Computed values

| crystal | symmetry | method | calculated E$_g$ [eV] | lab value |
|---|---|---|---|---|
| BaLaAgS3 | Pnma | r²SCAN+rVV10 | 2.14 | - |
| RbBiTeSe | R3m, rhombohedral | HSE06 hybrid DFT | 1.69 | - |
| Mn$_2$CrVTe$_6$ | R3, rhombohedral | HSE06 hybrid DFT | 0.00 | - |
| ScNbO$_4$ | Cmmm, orthorhombic | HSE06 hybrid DFT | 3.63 | ScNbO4 (monoclinic wolframite-type, P2/c): band gap = 4.8 eV (powder, UV-vis diffuse reflectance) |
| Cs$_2$KBP$_2$ | C2/m, monoclinic | HSE06 hybrid DFT | 2.58 | - |
| RbAgCoCl$_6$ | C2, monoclinic | HSE06 hybrid DFT | 1.37 | - |
| BaSrAu$_2$Sb$_2$ | P-3m1, trigonal | HSE06 hybrid DFT | 0.00 | - |
| Rb$_3$AmV$_2$O$_8$ | P-3m1, trigonal | HSE06 hybrid DFT | 3.17 | - |